[MACE-MPA-0 (machine-learned potential)] orthorhombic WMoSi4 (Cmmm): volume per atom = 14 Å^3/atom
[HSE] TiO2-II (Pbcn), (001) surface, 9.8 Å film: theoretical min. direct gap = 4.057 eV; vs experiment: bulk TiO2 (anatase, I41/amd): smallest direct gap = 3.98 eV (experiment quoted from earlier work)
[r²SCAN] hexagonal TaMoC2 (P-6m2), neutral V_Ta, calculated in a cell of 36 atoms: mean outward NN displacement Δr around the defect = 0.110 angstrom, largest displacement magnitude among host-lattice atoms = 0.128 angstrom
[AM05] (1 1 0)-oriented B1 calcium sulphide surface, film thickness 10.0 Å (remark: doubtful): CBM depth below vacuum = 2.8 eV
[GGA-PBE] stishovite (SiO2) (P42/mnm), (100) surface, 16.9 Å film: CBM depth below vacuum = 4.0 eV; vs experiment: SiO2 (amorphous): electron affinity = 0.9 eV (298 K)
[PET-OMAD-S (machine-learned potential)] wurtzite GaN (P63mc), (10-10) surface, 8.3 Å film: surface formation energy = 1.7 J m⁻²
[GGA-PBE] (1 0 0)-oriented B19 TiPt surface (Pmma), film thickness 6.9 Å: surface formation energy = 1.8 J m⁻²
[GGA-PBE] (0 1 0)-oriented orthorhombic InGaAlP3 surface (Imm2), film thickness 4.0 Å: surface formation energy = 0.6 J m⁻²
[r²SCAN] Pb2Si2GeC3 (Fmm2) (remark: doubtful: it includes the strain energy of another functional's geometry): energy relative to the composition-weighted average of PbSiGe2 and PbSiC2 in their P-4m2 forms = 166.8 meV atom⁻¹
[MACE-MPA-0 (machine-learned potential)] cubic AlB3As4 (P-43m): formation energy = 0.1 eV atom⁻¹
[rev-vdW-DF2] TaMoSe4 (P-6m2), neutral H interstitial, 24-atom cell: density of electronic states g(E) within roughly 0.4 eV on either side of the Fermi level = 0.270 states/eV per atom
[HSE06@PBE] (0 1 0)-oriented orthorhombic Li2PdO2 surface (Immm), film thickness 3.8 Å: theoretical energy band gap = 3.2 eV
[GGA-PBEsol] tetragonal Ta2Si (ditantalum silicide) (I4/mcm): density of electronic states g(E) within roughly 0.4 eV on either side of the Fermi level = 0.592 states/eV per atom
[r²SCAN] Heusler MnNi2Sn (Fm-3m), (110) surface, 8.4 Å film (remark: doubtful: it includes the strain energy of another functional's geometry): surface formation energy = 1.3 J m⁻²
[LDA+U] rhodochrosite (MnCO3) (R-3c), neutral Mn vacancy, 40-atom cell: net μ_spin per cell = 3 Bohr magnetons, largest local spin magnetic moment μ_spin = 4.613 Bohr magnetons
[LDA] (1 1 1)-oriented fluorite-type cobalt disilicide surface (Fm-3m), film thickness 6.1 Å: surface formation energy = 1.7 J m⁻²
[MACE-MPA-0 (machine-learned potential)] Be24HfMn (C2/m), neutral Be vacancy (site 3 of 10), 26-atom cell, from the pure elements: ΔE_f = 1.2 eV
[optB88-vdW] (1 1 0)-oriented tetragonal Ca3BN3 surface (P4/mmm), film thickness 7.6 Å: theoretical min. direct gap = 1.009 eV
[PBE+D3(BJ)] tetragonal Ba6GaBiO2 (P4/mmm): density of electronic states g(E) within roughly 0.4 eV on either side of the Fermi level = 0.471 states/eV per atom
[GGA-PBEsol] trigonal InGaAlN3 (P3m1), neutral V_N (next to 3 Ga and 1 In), calculated in a cell of 24 atoms (remark: doubtful): net μ_spin per cell = 0.124 Bohr magnetons, largest local spin magnetic moment μ_spin = 0.013 Bohr magnetons
[PET-MAD-S 1.6 (machine-learned potential)] monoclinic Li2GeSeS2 (Cc): volume per atom = 21 Å^3/atom
[PBEsol+D3] orthorhombic AgCuS (silver copper sulfide) (Cmcm), Au_Ag, 1 out of 8: theoretical gap between the highest occupied and lowest unoccupied levels = 0.111 eV
[BLYP] alpha-KHF2 (I4/mcm), neutral K vacancy, 32-atom cell: net μ_spin per cell = 1 Bohr magnetons, largest local spin magnetic moment μ_spin = 0.084 Bohr magnetons
[MACE-MPA-0 (machine-learned potential)] orthorhombic TaW2Mo3 (Cmm2): minimum optical phonon frequency ω_min at the Γ point (imaginary modes negative) = 66.21 1/cm